Calculated properties

Al₃B₅N₈ (space group C2) (biaxial ε∥ = -1.5%, (100) plane) was studied in rev-vdW-DF2, where its calculated band gap equals 3.06 eV.

ScTaSe₂Te₂ (space group P-6m2) was studied in WC, where its calculated band gap equals 0.00 eV.

Within DFT-PBE, YScAl₂N₄ (space group Pmm2) (biaxial ε∥ = -2%, (001) plane) is found to have a calculated band gap of 0.71 eV.

Within DFT-r2SCAN, vanadyl molybdate (space group P4/n) is found to have a calculated band gap of 0.36 eV. As measured, it has an optical gap of 0.9 eV (direct allowed plot, lower of two edges, photoacoustic spectroscopy).

AuIn₂Sb₂ (space group P-3m1) (under 2 GPa pressure) was studied in r2SCAN+rVV10, where its calculated band gap equals 0.00 eV.

Within GW (G0W0 from PBE), cubic perovskite potassium metaniobate (uniaxial strain ∥ [111]: -0.8%) is found to have a calculated band gap of 2.40 eV.

perovskite-type LaRh₃B (uniaxial strain ∥ [001]: +2.25%) was studied in DFT-r2SCAN, where its calculated band gap equals 0.00 eV. In the lab, unstrained LaRh3B (Pm-3m) shows a band gap of 0 eV (a metal, no gap).

TiO2 (space group P3221) was studied in HSE03, where its calculated band gap equals 4.71 eV. When TiO2 (phase not stated) is measured, the band gap is 3.1 eV (298 K).